DFT results

Ba2SrTi3O9 (space group Cmmm) by GGA-PBE → average volume per atom 12.8 A^3/atom
alpha-Li2O by PBE+D3(BJ) → average volume per atom 7.7 A^3/atom; vs measured: volume = 8.23 Å³/atom (diffraction)
BaMgOS (space group Cmcm) by r²SCAN → average volume per atom 20.5 A^3/atom
hcp Au, -1.6% biaxial strain in the (11-20) plane by PET-OMat-S (machine-learned potential) → average volume per atom 17.9 A^3/atom; vs measured: unstrained Au (P63/mmc): volume = 17.77 Å³/atom (diffraction)
Ru4GeSi3 (space group R3) by r²SCAN → average volume per atom 13.3 A^3/atom
YInN2 (space group R-3m) by GGA-PBEsol → average volume per atom 13.4 A^3/atom
Ga3AlN4 (space group P-43m), +0.5% uniaxial strain along [111] by GFN1-xTB (tight binding) → average volume per atom 12.8 A^3/atom
RuPdTiSi6 (space group P3m1) by RPBE → average volume per atom 16.2 A^3/atom
SnSiGeO6 (space group P1) by MACE-MPA-0 (machine-learned potential) → average volume per atom 15.3 A^3/atom
Sr2MgWO6 (space group I4/m), -2% biaxial strain in the (001) plane by r²SCAN → average volume per atom 12.1 A^3/atom
thortveitite-type Zn2V2O7 by MACE-MPA-0+D3(BJ) (machine-learned potential) → average volume per atom 12.5 A^3/atom; vs measured: volume = 12.71 Å³/atom (diffraction)
K4SnS4 (space group P-43m) by revPBE → average volume per atom 33.7 A^3/atom